Task: estimate the DFT (PBEsol) result for Nb8Ni2AlSi (space group P422).
Answer: mean atomic volume 15.8 A^3/atom

Q: What does GW (G₀W₀@PBE) give for CdSSeZn (space group P3m1)?
A: The computed energy band gap is 1.53 eV.
Experiment gives Cd0.5Zn0.5S0.5Se0.5 (wurtzite, P63mc) a band gap of 2.45 eV (film, 300 K, optical transmission).

Q: What does PET-OMAD-S (machine-learned potential) give for PtAu3Sn4 (space group P2/m)?
A: The frequency of the lowest Γ-point optical mode (negative values denote imaginary frequencies) is 41.23 1/cm.

Task: estimate the r2SCAN meta-GGA result for the tantalum niobium oxide TaNbO5 (space group Pmc2_1) (+1.5% equibiaxial strain in (010)) (remark: doubtful).
Answer: mh* (harmonic average over directions) 4.833 m₀

Q: What does MS2 give for the indium gallium aluminum arsenide In2GaAlAs4 (space group P3m1) (remark: doubtful: the gap is so narrow that the bands may be crossed or inverted)?
A: The computed energy band gap is 0.10 eV.

Q: What does DFT (PBEsol) give for ScNaF4 (space group R-3m) (+2.4% uniaxial strain along [0001])?
A: The E_strained − E_unstrained is 1.387 meV/atom and the axial stress under uniaxial loading (tensile positive) is 1.668 GPa.

Task: estimate the PET-OMat-S (machine-learned potential) result for the titanium manganese indium antimonide Ti3Mn3InSb (space group Amm2) (+0.8% equibiaxial strain in (001)).
Answer: E_strained − E_unstrained 1.094 meV/atom and mean biaxial stress (tension positive) 1.324 GPa

Q: What does rigid-ion Morse (force field) give for CaO6SnSrTi (space group Pmmm) (under 2.5 GPa pressure)?
A: The mean atomic volume is 12.3 A^3/atom.

Task: estimate the LAK result for BaCrSb2 (space group I4/mmm) (at 4 GPa).
Answer: magnetic moment per atom 0.00 μ_B/atom

Q: What does r2SCAN meta-GGA give for the sodium silver indium fluoride Na2AgInF6 (space group Fm-3m)?
A: The mean atomic volume is 16.8 A^3/atom.

Q: What does DFT (PBE) give for magnesium selenide (space group P6_3mc) (constrained to the MgS lattice)?
A: The frequency of the lowest Γ-point optical mode (negative values denote imaginary frequencies) is 28.18 1/cm.

Task: estimate the r2SCAN+rVV10 result for intermetallic Ag2InSn (space group Cmmm) (-1% equibiaxial strain in (010)) (remark: doubtful).
Answer: density of states N(E) averaged over approximately EF ± 0.2 eV 0.268 states/eV per atom

Task: estimate the PBE+U result for the sodium chromium vanadium oxide NaCrV2O6 (space group Cmm2).
Answer: mean atomic volume 13.6 A^3/atom

Task: estimate the Tersoff (force field) result for 10H-carborundum (space group P3m1) (-1% axial strain in the [1-100] direction).
Answer: mean atomic volume 9.7 A^3/atom
In the lab, unstrained SiC (P3m1) shows a volume of 10.34 Å³/atom (diffraction).

Q: What does r2SCAN meta-GGA give for TiNiTl (space group P-62m)?
A: The density of states N(E) averaged over approximately EF ± 0.2 eV is 0.408 states/eV per atom, the spin polarization near the Fermi level is 24.38 % and the largest on-site spin moment is 0.412 μ_B.

Q: What does PBE+D3(BJ) give for AsSe2Te2V (space group P2/m)?
A: The calculated density is 6.358 g/cm^3, the average nearest-neighbour interatomic distance is 2.570 Å, the unit cell dimension a is 5.863 Å, the lattice constant b is 3.544 Å, the c-axis lattice parameter is 6.778 Å and the β (conventional cell) is 91.97 °.

Task: estimate the DFT (PBEsol) result for MgZn2O3 (space group P3m1) (+1.5% biaxial strain in the (0001) plane, other dimensions held).
Answer: E_strained − E_unstrained 4.815 meV/atom and mean biaxial stress (tension positive) 4.509 GPa

Task: estimate the DFT (PBE) result for the strontium lead titanium oxide SrPbTi2O6 (space group I4mm) (+1.5% [100] uniaxial strain, lateral dimensions fixed).
Answer: average nearest-neighbour interatomic distance 2.014 Å, shortest center-to-vertex distance in the O coordination polyhedron 1.770 Å and maximum first-shell bond length around oxygen 1.991 Å

Task: estimate the GLLB-SC result for moschelite (mercury(I) iodide) (under 3 GPa pressure).
Answer: computed minimum direct band gap 2.051 eV

Task: estimate the PET-OMAD-S (machine-learned potential) result for C2GePb3 (space group P3m1).
Answer: mean atomic volume 22.0 A^3/atom

Task: estimate the DFT (PBE) result for the hafnium tin oxide Hf3SnO8 (space group P4/mmm).
Answer: computed minimum direct band gap 1.734 eV

Q: What does DFT (PBEsol) give for Zn3S2Te (space group P3m1) (remark: without LO-TO splitting)?
A: The highest-frequency Γ mode without LO–TO splitting is 328 1/cm.

Task: estimate the DFT (PBE) result for RuCu3Al8 (space group C2).
Answer: density of states N(E) averaged over approximately EF ± 0.4 eV 0.392 states/eV per atom

Q: What does HSE06@PBE give for TlCl (space group Fm-3m)?
A: The computed minimum direct band gap is 3.287 eV.
Experiment gives TlCl (Pm-3m) a smallest direct gap of 3.42 eV.